Calculated properties

According to LAK, beta-gallium(II) telluride has a calculated band gap of 0.62 eV. When GaTe (P63/mmc) is measured, the smallest direct gap is 1.45 eV (film, optical transmission).
According to DFT (PBE), Li2TaNbO6 [R-3] (under uniaxial strain of +1.5% in the [0001] direction) has a calculated band gap of 2.75 eV.